DFT results

Q: What does EAM (force field) give for AlCu4Co3 (No. 156)?
A: The elastic stiffness coefficient c44 is 30.80 GPa.

Q: What does DFT (PBE) give for In2PSb (No. 115) (remark: doubtful)?
A: The elastic stiffness coefficient c44 is 29.49 GPa, the ν_VRH is 0.292, the theoretical Vickers hardness (H_v, empirical model) is 3.336 GPa, the longitudinal wave velocity of the polycrystalline aggregate is 3.845 km s⁻¹, the polycrystalline transverse sound velocity is 2.085 km s⁻¹ and the elastic Debye temperature θ_D is 219.9 K.

Task: estimate the DFT (PBEsol) result for NaBr (No. 225) (in the AgBr lattice).
Answer: elastic stiffness coefficient c44 9.81 GPa, ν_VRH 0.309, longitudinal wave velocity of the polycrystalline aggregate 4.035 km s⁻¹, polycrystalline transverse sound velocity 2.120 km s⁻¹ and elastic Debye temperature θ_D 248.4 K
In the lab, unstrained NaBr (Fm-3m) shows a Debye temperature of 225 K (measured at about half the Debye temperature). In the lab, unstrained NaBr (NaCl structure, Fm-3m) shows a transverse speed of sound of 1.912 km/s (polycrystal, derived from elastic constants and density, VRH average). In the lab, unstrained NaBr (NaCl type, Fm-3m) shows a C44 of 10.15 GPa (single crystal, 298 K, adiabatic). In the lab, unstrained NaBr (cubic, Fm-3m) shows a Poisson's ratio of 0.26 (polycrystal, 293 K). In the lab, unstrained NaBr (rock salt, Fm-3m) shows a longitudinal speed of sound of 3.355 km/s (295 K, Hill average of single-crystal elastic constants, ultrasonic pulse).

Q: What does PET-OMat-S (machine-learned potential) give for PtCo3Si4 (No. 146)?
A: The elastic stiffness coefficient c44 is 70.68 GPa.

Q: What does DFT (PBEsol) give for face-centered cubic Ru?
A: The elastic stiffness coefficient c44 is 265.5 GPa, the ν_VRH is 0.257, the longitudinal wave velocity of the polycrystalline aggregate is 6.976 km s⁻¹, the polycrystalline transverse sound velocity is 3.989 km s⁻¹ and the elastic Debye temperature θ_D is 556.0 K.
As measured, Ru (P63/mmc) has a longitudinal speed of sound of 6530 m/s and a Debye temperature of 600 K (0 K). As measured, Ru (hcp, P63/mmc) has a Poisson's ratio of 0.25 (298 K, annealed) and a transverse speed of sound of 3.74 km/s.

Q: What does MACE-MPA-0 (machine-learned potential) give for CdB2HfO6 (No. 148)?
A: The elastic stiffness coefficient c44 is 45.06 GPa.

Q: What does MACE-MPA-0 (machine-learned potential) give for Tl3I2Br (No. 187)?
A: The elastic stiffness coefficient c44 is 8.28 GPa.

Task: estimate the PET-MAD-S 1.6 (machine-learned potential) result for PbSiGe2 (No. 156).
Answer: elastic stiffness coefficient c44 24.76 GPa

Task: estimate the PET-OMAD-S (machine-learned potential) result for Ge9Si (No. 160).
Answer: elastic stiffness coefficient c44 36.69 GPa, ν_VRH 0.246, theoretical Vickers hardness (H_v, empirical model) 6.169 GPa, longitudinal wave velocity of the polycrystalline aggregate 4.903 km s⁻¹, polycrystalline transverse sound velocity 2.847 km s⁻¹ and elastic Debye temperature θ_D 333.4 K

Task: estimate the PET-OMat-S+D3(BJ) (machine-learned potential) result for In2TeSe (No. 160).
Answer: elastic stiffness coefficient c44 11.06 GPa and ν_VRH 0.261

Task: estimate the PET-OMat-S (machine-learned potential) result for Y2ScInN4 (R3m).
Answer: elastic stiffness coefficient c44 80.37 GPa

Q: What does PET-OMat-S (machine-learned potential) give for ZrTaCN (No. 123)?
A: The elastic stiffness coefficient c44 is 122.6 GPa, the ν_VRH is 0.256, the longitudinal wave velocity of the polycrystalline aggregate is 6.753 km s⁻¹, the polycrystalline transverse sound velocity is 3.865 km s⁻¹ and the elastic Debye temperature θ_D is 563.5 K.

Q: What does MACE-MPA-0 (machine-learned potential) give for RuCoIr2Si8 (P4mm)?
A: The elastic stiffness coefficient c44 is 49.67 GPa.

Task: estimate the PET-OMat-S (machine-learned potential) result for InBSb2 (No. 160).
Answer: elastic stiffness coefficient c44 18.69 GPa, ν_VRH 0.346, theoretical Vickers hardness (H_v, empirical model) 2.366 GPa, longitudinal wave velocity of the polycrystalline aggregate 3.358 km s⁻¹, polycrystalline transverse sound velocity 1.629 km s⁻¹ and elastic Debye temperature θ_D 184.1 K

Task: estimate the SevenNet-l3i5 (machine-learned potential) result for AlIn3O6 (No. 146).
Answer: elastic stiffness coefficient c44 66.67 GPa, ν_VRH 0.310, longitudinal wave velocity of the polycrystalline aggregate 6.323 km s⁻¹, polycrystalline transverse sound velocity 3.319 km s⁻¹ and elastic Debye temperature θ_D 483.4 K

Q: What does GFN1-xTB (tight binding) give for Ge7Sn (No. 156)?
A: The elastic stiffness coefficient c44 is 23.88 GPa.

Q: What does DFT (PBE) give for CaF2-type CoSi2?
A: The elastic stiffness coefficient c44 is 84.24 GPa.
Measurements on it find a C44 of 84 GPa (single crystal, 298 K, ultrasonic).

Task: estimate the DFT (PBE) result for rock-salt ZrN.
Answer: elastic stiffness coefficient c44 120.6 GPa, ν_VRH 0.248, longitudinal wave velocity of the polycrystalline aggregate 7.932 km s⁻¹, polycrystalline transverse sound velocity 4.594 km s⁻¹ and elastic Debye temperature θ_D 660.5 K
In the lab, it shows a C44 of 138 GPa (295 K, neutron scattering), a Poisson's ratio of 0.25 and a Debye temperature of 515 K (calorimetric, heat capacity).

Q: What does PBE+D3(BJ) give for Na3HI2 (No. 123)?
A: The elastic stiffness coefficient c44 is -3.33 GPa.

Task: estimate the SevenNet-l3i5 (machine-learned potential) result for ZrTiC2 (No. 129).
Answer: elastic stiffness coefficient c44 134.7 GPa, ν_VRH 0.205, longitudinal wave velocity of the polycrystalline aggregate 8.626 km s⁻¹, polycrystalline transverse sound velocity 5.257 km s⁻¹ and elastic Debye temperature θ_D 760.8 K

Task: estimate the PET-OMat-S (machine-learned potential) result for WSeO6 (No. 123).
Answer: elastic stiffness coefficient c44 74.95 GPa

Task: estimate the DFT (PBEsol) result for Al4SbAs3 (No. 215).
Answer: elastic stiffness coefficient c44 46.49 GPa, ν_VRH 0.271, theoretical Vickers hardness (H_v, empirical model) 5.453 GPa, longitudinal wave velocity of the polycrystalline aggregate 5.455 km s⁻¹, polycrystalline transverse sound velocity 3.058 km s⁻¹ and elastic Debye temperature θ_D 349.2 K

Q: What does optB88-vdW give for B2 RhMn?
A: The elastic stiffness coefficient c44 is 100.9 GPa, the maximum local spin moment is 3.411 μB, the ν_VRH is 0.312, the longitudinal wave velocity of the polycrystalline aggregate is 5.567 km s⁻¹, the polycrystalline transverse sound velocity is 2.911 km s⁻¹ and the elastic Debye temperature θ_D is 404.0 K.
Experimentally, RhMn (tetragonal CuAu (L1_0) type, P4/mmm) has an ordered moment of 2.3 μB (for Mn, 77 K, neutron diffraction).

Task: estimate the EAM (force field) result for Au6PdPt (No. 123).
Answer: elastic stiffness coefficient c44 47.97 GPa